Calculated properties

zinc-blende CuBr (110) surface, 15.8 Å film; revPBE+U (remark: doubtful: the cells may differ in a second way, such as a distortion that only some of them made, so their differences needn't come from the stated change); VBM depth below vacuum: 5.5 eV
BaSrBi3Sb3 (P-4m2, #115); MACE-MPA-0 (machine-learned potential); maximum zone-centre phonon frequency ω_max of the modelled cell: 113.4 cm⁻¹
cristobalite-type BPO4 (I-4, #82), neutral v_B, 30-atom cell; PBE; total spin moment ms of the cell: 3 Bohr magnetons; maximum site-projected spin moment: 0.352 Bohr magnetons
InAlS3 (R3c); LDA; electron band mass: 0.12 m_e
ZnSn3Te4 (Pm-3m, #221); PBEsol; volume: 29 Å^3/atom
stishovite (SiO2) (P4_2/mnm, #136), neutral v_Si, 48-atom cell; mBJ; calculated widest band gap in the vicinity of the Fermi level: 5.745 eV; calculated occupied-unoccupied gap: 0.000 eV; vs measured: undoped SiO2 (P42/mnm): optical gap = 8.75 eV (single crystal, 290 K, optical absorption threshold)
BaSeO3 (010) surface (P2_1/m, #11), 5.6 Å film; PBE; electron affinity: 1.8 eV
Hg3SeTe2 (P3m1), As substituting for Se, 1 in 4; LDA; ΔE_sub: 0.9 eV
Co3Se4 (001) surface (C2/m, #12), 5.3 Å film; rSCAN; density of states within about 0.2 eV of the Fermi energy: 0.698 states/eV per atom; spin polarization around the Fermi energy: -8.78 %; maximum site-projected spin moment: 1.097 Bohr magnetons
CoNiGeSi (Pmm2, #25); PBE; density of states within about 0.2 eV of the Fermi energy: 0.538 states/eV per atom; ⟨vF⟩: 3.146 10⁵ m/s; G_VRH: 49.30 GPa; Hill-averaged Young's modulus: 134.4 GPa; Poisson's ratio from the Hill-averaged bulk and shear moduli: 0.364; longitudinal wave velocity of the polycrystalline aggregate: 5.576 km/s
LiAlPI (R3m, #160); r2SCAN+D3(BJ) (remark: doubtful: it includes the strain energy of another functional's geometry); E_form: -0.3 eV/atom
Mg4SnSiGe2O12 (P1, #1); SevenNet-l3i5 (machine-learned potential); bulk modulus: 108 GPa
ordered Zr0.5Ti0.5Si (010) surface (P2_1/m, #11), 7.4 Å film; LDA; density of states within about 0.2 eV of the Fermi energy: 0.597 states/eV per atom
RhIrO4 (Cmmm), (010) surface, 12.9 Å film; PBE; specific surface energy: 1.1 J/m²
InAl6, film, in (100) orientation,, about 14 Å thick ({221} on the underlying cubic axes), with Ga for the outermost Al; LDA; density of states within about 0.2 eV of the Fermi energy: 0.422 states/eV per atom
Ta3Cl8, nanosheet; r2SCAN (remark: doubtful: the average over energy may be far from the value at the Fermi level itself, and can even change the other way); density of states within about 0.4 eV of the Fermi energy: 0.249 states/eV per atom
fluorite CdF2 (110) surface (Fm-3m, #225), 3.9 Å film; PBEsol; electron affinity: 4.8 eV; vs measured: CdF2 (fluorite, Fm-3m): electron affinity = 4 eV (single crystal, photoemission yield)
MgScGaO4 (R3m, #160); PBEsol; electron band mass: 0.42 m_e
ordered InP0.8As0.2 (R3m, #160); PBEsol; unit cell dimension a: 4.188 Å; c-axis lattice parameter: 51.26 Å
W2MoPtTe8 (Pm); PBE+D3(BJ); volume: 24 Å^3/atom
TiSiC2 (P3m1, #156), Bi_Si (site 4 of 4), 1 in 12; PBEsol; calculated widest band gap in the vicinity of the Fermi level: 0.843 eV; calculated occupied-unoccupied gap: 0.000 eV
ordered In0.5Al0.5P (11-20) surface (P3m1, #156), 8.0 Å film; HSE06; calculated smallest valence-to-conduction band gap at the same k-point: 2.600 eV; vs measured: In0.5Al0.5P (alloy, F-43m): smallest direct gap = 2.69 eV (film, 5 K)
W2MoSi4Ge2 (001) surface (C2, #5), 20.1 Å film; HSEsol; calculated band gap: 0.0 eV
ordered Sn0.2Si0.8C (P3m1, #156), Bi_Sn, 1 in 4; PBEsol; calculated widest band gap in the vicinity of the Fermi level: 0.609 eV; calculated occupied-unoccupied gap: 0.000 eV
ZnO (110) surface (F-43m, #216), 11.3 Å film; rigid-ion Morse (force field); specific surface energy: 1.3 J/m²
Cd5Se2Te3 (I-4m2), (100) surface, 9.0 Å film; PBEsol; VBM depth below vacuum: 5.4 eV
Sn3N4 (P31c), neutral N vacancy (site 4 of 4), 28-atom cell; LDA (remark: doubtful); total spin moment ms of the cell: 0.004 Bohr magnetons; maximum site-projected spin moment: 0.000 Bohr magnetons
RbLi4La (P6/mmm), (11-20) surface, 7.8 Å film; PET-OMat-S (machine-learned potential); specific surface energy: 0.2 J/m²
Ba2BiSb2 (001) surface (Immm, #71), 5.0 Å film; MACE-MPA-0 (machine-learned potential); specific surface energy: 0.5 J/m²
Cu6Br5Cl (P31m, #157); PBE; E_form: -0.3 eV/atom
Hf2ZrSi3N8 (P1, #1), neutral v_N (site 1 of 8), 28-atom cell; r2SCAN; total spin moment ms of the cell: 1 Bohr magnetons; maximum site-projected spin moment: 0.059 Bohr magnetons
GeSi3C3Sn (P3m1), neutral Sn-on-Ge antisite, 32-atom cell; LDA; density of states within about 0.4 eV of the Fermi energy: 0.151 states/eV per atom